DFT results

Q: What does r2SCAN give for Ta16Cu2Au2AlGa3 [I422] (at 1.5 GPa)?
A: The cell length a is 8.933 Å, the unit-cell parameter c is 10.15 Å, the density is 14.98 g/cm^3, the average nearest-neighbor distance ⟨dNN⟩ is 2.607 Å, the smallest first-neighbour distance of aluminum is 2.510 Å and the longest Al–neighbour distance in the first coordination sphere is 2.690 Å.

Task: estimate the r2SCAN result for Ti2YS4I [P4/mmm, No. 123] (ε_biax = -1% in the (001) plane).
Answer: cell length a 4.644 Å, unit-cell parameter c 9.445 Å, density 3.585 g/cm^3, average nearest-neighbor distance ⟨dNN⟩ 2.457 Å, smallest first-neighbour distance of iodine 2.750 Å and longest I–neighbour distance in the first coordination sphere 2.750 Å

When KrF2 (P42/mnm) at ambient pressure is measured, a = 4.585, c = 5.827 Å (193 K). When KrF2 (solid) at ambient pressure is measured, the density is 3.24 g/cm³.
Q: What does HSE06+D3 give for beta-KrF2 [P42/mnm] (at 3 GPa)?
A: The cell length a is 4.412 Å, the unit-cell parameter c is 5.505 Å, the density is 3.775 g/cm^3, the average nearest-neighbor distance ⟨dNN⟩ is 1.868 Å, the smallest first-neighbour distance of krypton is 1.868 Å and the longest Kr–neighbour distance in the first coordination sphere is 1.868 Å.

Q: What does r2SCAN give for W2Mo2CrN5 [P3m1] (-1.5% uniaxial strain along [0001])?
A: The cell length a is 2.854 Å, the unit-cell parameter c is 13.82 Å, the density is 11.61 g/cm^3, the average nearest-neighbor distance ⟨dNN⟩ is 2.131 Å, the smallest first-neighbour distance of nitrogen is 2.062 Å and the longest N–neighbour distance in the first coordination sphere is 2.210 Å.

Q: What does HSE06 give for LuAgMo2O8 [P-3m1]?
A: The cell length a is 5.922 Å, the unit-cell parameter c is 6.674 Å, the density is 4.938 g/cm^3, the average nearest-neighbor distance ⟨dNN⟩ is 1.856 Å, the smallest first-neighbour distance of silver is 2.627 Å and the longest Ag–neighbour distance in the first coordination sphere is 2.627 Å.

In the lab, InNiLa (P-62m) shows a = 7.613, c = 4.035 Å (Fe2P type).
Task: estimate the r2SCAN result for InNiLa [P-62m, No. 189].
Answer: cell length a 7.530 Å, unit-cell parameter c 4.092 Å, density 7.745 g/cm^3 and average nearest-neighbor distance ⟨dNN⟩ 2.880 Å

Task: estimate the r2SCAN result for Sn3In [I-42d, No. 122].
Answer: cell length a 8.309 Å, unit-cell parameter c 6.347 Å, density 7.139 g/cm^3 and average nearest-neighbor distance ⟨dNN⟩ 3.029 Å

Q: What does r2SCAN give for Ag3Au4Pd [I4/mmm, No. 139] (ε_biax = +2.4% in the (001) plane)?
A: The cell length a is 4.187 Å, the unit-cell parameter c is 15.68 Å, the density is 14.71 g/cm^3, the average nearest-neighbor distance ⟨dNN⟩ is 2.858 Å, the smallest first-neighbour distance of gold is 2.849 Å and the longest Au–neighbour distance in the first coordination sphere is 2.961 Å.

Q: What does PBEsol give for MnFeNi6 [P4/mmm]?
A: The cell length a is 3.496 Å, the unit-cell parameter c is 14.03 Å, the density is 8.966 g/cm^3, the average nearest-neighbor distance ⟨dNN⟩ is 2.461 Å, the smallest first-neighbour distance of nickel is 2.449 Å and the longest Ni–neighbour distance in the first coordination sphere is 2.503 Å.

Experiment gives C6H10INO2 (P-1) a = 6.165, b = 6.762, c = 11.761 Å (single crystal, 293 K, single-crystal X-ray diffraction, on the paper's own axes).
Task: estimate the r²SCAN+D3(BJ) result for C6H10INO2 [P-1, No. 2] (pressurized to 4 GPa).
Answer: cell length a 5.307 Å, unit-cell parameter b 6.054 Å, unit-cell parameter c 11.38 Å, density 2.563 g/cm^3, average nearest-neighbor distance ⟨dNN⟩ 1.178 Å and smallest first-neighbour distance of nitrogen 1.023 Å

Task: estimate the r2SCAN result for Ni2Zr3HfGe2Si2 [Cm, No. 8] (pressurized to 5 GPa).
Answer: cell length a 9.747 Å, unit-cell parameter b 3.861 Å, unit-cell parameter c 9.491 Å, density 8.120 g/cm^3, average nearest-neighbor distance ⟨dNN⟩ 2.467 Å and smallest first-neighbour distance of zirconium 2.692 Å

Task: estimate the r2SCAN result for Ru2W2NbTa3 [Pmm2, No. 25].
Answer: cell length a 3.191 Å, unit-cell parameter b 6.383 Å, unit-cell parameter c 6.395 Å, density 15.37 g/cm^3 and average nearest-neighbor distance ⟨dNN⟩ 2.760 Å

Q: What does r2SCAN give for PbGeSi [P-3m1, No. 164] (ε_biax = +2.4% in the (0001) plane)?
A: The cell length a is 3.881 Å, the unit-cell parameter c is 12.42 Å, the density is 6.311 g/cm^3, the average nearest-neighbor distance ⟨dNN⟩ is 2.528 Å, the smallest first-neighbour distance of lead is 2.835 Å and the longest Pb–neighbour distance in the first coordination sphere is 2.835 Å.

In the lab, unstrained Hf0.5Ti0.5O2 (Pbcn) shows a density of 7.21 g/cm³.
Task: estimate the PBEsol result for ordered Hf0.5Ti0.5O2 [P-42_1m, No. 113] (ε_biax = +0.8% in the (001) plane).
Answer: cell length a 4.741 Å, unit-cell parameter c 6.120 Å, density 7.010 g/cm^3, average nearest-neighbor distance ⟨dNN⟩ 1.970 Å, smallest first-neighbour distance of titanium 1.937 Å and longest Ti–neighbour distance in the first coordination sphere 2.025 Å

Task: estimate the r2SCAN result for Hf2PtNiSi4 [Pm] (-0.75% biaxial strain in the (001) plane).
Answer: cell length a 5.167 Å, unit-cell parameter b 3.893 Å, unit-cell parameter c 5.812 Å, density 10.27 g/cm^3, average nearest-neighbor distance ⟨dNN⟩ 2.499 Å and smallest first-neighbour distance of hafnium 2.665 Å

In the lab, RhSc (Pm-3m) shows a = 3.206 Å (experimental lattice constant quoted from earlier work).
Task: estimate the r2SCAN result for B2 RhSc [Pm-3m, No. 221].
Answer: cell length a 3.216 Å, density 7.382 g/cm^3 and average nearest-neighbor distance ⟨dNN⟩ 2.785 Å